Computed values

crystal & symmetry & system & theory & average volume per atom [Å^3/atom] & measured \\
\hline
Al4 C1 O4 & Cmc2$_{1}$ & - & r²SCAN+rVV10 & 12 & volume = 12.46 Å³/atom (diffraction) \\
Ca1 Mg1 O8 Ti4 & Amm2 & - & HSE06 & 10 & - \\
Mo1 Nb2 W1 & Fm-3m & - & MS0 & 17 & - \\
Cd2 Se1 Te1 & Pmmn & - & LDA & 24 & - \\
O2 S1 & P2$_{1}$ & at 3 GPa & CHGNet 0.3.0+D3(BJ) (machine-learned potential) & 13 & O2 S1 (Aea2) at ambient pressure: volume = 18.45 Å³/atom (143 K, diffraction) \\
Cd1 La3 O1 & Pm-3m & - & SCAN & 26 & - \\
Cu1 S2 Sc1 & I-42d & - & PBEsol & 20 & Cu1 S2 Sc1 (P3m1): volume = 18.40 Å³/atom (diffraction) \\
Al1 In1 P1 Sb1 & Pmm2 & at 2 GPa & AM05 & 27 & - \\
TaRhCoCu & F-43m & - & HSE06 & 13 & - \\
Ba1 Mo1 S4 & I4$_{1}$/a & - & PET-OMAD-S (machine-learned potential) & 27 & - \\
Ga1 Nb1 Ti1 Zr1 & Cmm2 & - & HSE06 & 18 & - \\
Cr1 Mo3 Ti2 V6 & Immm & - & HSE03 & 14 & - \\
rock salt SnTe & - & +3% uniaxial strain along [110] & HISS+SOC & 32 & unstrained SnTe (Fm-3m): volume = 31.45 Å³/atom (diffraction) \\
BaSnF6 & R-3m & - & PET-MAD-S 1.6 (machine-learned potential) & 15 & - \\
LiVSe3 & Cm & - & optB88-vdW & 25 & - \\
Ag2ZrCl6 & R-3 & - & LDA & 22 & - \\